r²SCAN predicts that Ti4NiO10 [I4_1/a, tetragonal] has a rigidity modulus of 68 GPa and a tensile modulus of 182 GPa.
r2SCAN+rVV10 gives Ga3I [I-42d] a volume per atom of 29.4 A^3/atom.
r²SCAN gives the (100) surface plane of CdMgAs4 [F222, orthorhombic] a γ_surf of 0.67 J/m².
r2SCAN+rVV10 predicts that the (210) surface plane of SrLiAs [Pnma, orthorhombic] has a γ_surf of 0.83 J/m².
r²SCAN predicts that the H_i defect in GaCoFe14 [Cmmm, orthorhombic] has an Eb of one added H atom of -0.10 eV, a ΔV on adding one H atom of 2.8 Å³, a change in total magnetic moment of the cell on adding one H atom of -0.09 μB and a loss of net moment upon insertion of a single hydrogen atom of 0.09 μB.
r²SCAN gives ZnCo2Hf [Fm-3m, cubic] a rigidity modulus of 74 GPa and a tensile modulus of 190 GPa.
r²SCAN predicts that NbSi [Pnma, orthorhombic] has an E_f of -0.59 eV atom⁻¹.
HSE gives TaTiCuO5 [C2/m, monoclinic] a computed energy gap of 2.22 eV.
r²SCAN gives Rh5Mg8 [Fd-3m, cubic] a net magnetic moment μ of 0.00 Bohr magnetons per atom.
r2SCAN+U predicts that ZnW2O6 [Pmn21] has a bulk modulus B of 159 GPa.
r²SCAN predicts that IrK3O5 [P1, triclinic] has a volume per atom of 17.6 A^3/atom.
r2SCAN+rVV10 gives the (111) surface of Ga4SbAs3 [P-43m] (remark: may be polar) a γ_surf of 0.99 J/m².
r²SCAN predicts that Li13Zn4N7 [R-3m] has a rigidity modulus of 53 GPa and a tensile modulus of 129 GPa.
When RuSmGe (Pnma) is measured, the volume is 19.11 Å³/atom (diffraction). r²SCAN gives RuSmGe [I4/mmm, tetragonal] a volume per atom of 20.7 A^3/atom.
r²SCAN gives the (111) surface plane of Ta4Ag5O12 [F-43m, cubic] a γ_surf of 0.65 J/m².
Experimentally, MgTe (F-43m) has a band gap of 3.5 eV (quoted in the Experimental column of Table 1). HSE06+D3 predicts that zincblende magnesium telluride has a computed energy gap of 3.49 eV.